Calculated properties

Cd<sub>2</sub>GaPN<sub>4</sub> (Pmn2<sub>1</sub>, No. 31)
functional: r²SCAN
average volume per atom: 12.3 Å3/atom

AgZrSe<sub>2</sub> (P-3m1, No. 164)
functional: r2SCAN-L
average volume per atom: 21.9 Å3/atom

Ca<sub>3</sub>MgO<sub>4</sub> (Cmmm, No. 65)
functional: MACE-MPA-0+D3(BJ) (machine-learned potential)
average volume per atom: 12.7 Å3/atom

HfSeH<sub>2</sub> (Pmn2<sub>1</sub>, No. 31), uniaxial strain ε = +1% along [100]
functional: PET-OMAD-S (machine-learned potential)
average volume per atom: 11.5 Å3/atom

Ta2CrRuN2 (P4mm)
functional: r²SCAN
average volume per atom: 11.5 Å3/atom

β-gallium oxide (C2/m, No. 12), (001) in-plane biaxial strain of +2%
functional: r²SCAN
average volume per atom: 10.8 Å3/atom
measured: unstrained Ga2O3 (C2/m): volume = 10.44 Å³/atom (273 K, diffraction)

BaSrMg<sub>4</sub>Ag<sub>6</sub> (P6/mmm, No. 191), (10-10) in-plane biaxial strain of +3%
functional: PBEsol
average volume per atom: 23.5 Å3/atom

Sc<sub>2</sub>CS (R3m, No. 160), (0001) in-plane biaxial strain of +1%
functional: PBEsol
average volume per atom: 15.1 Å3/atom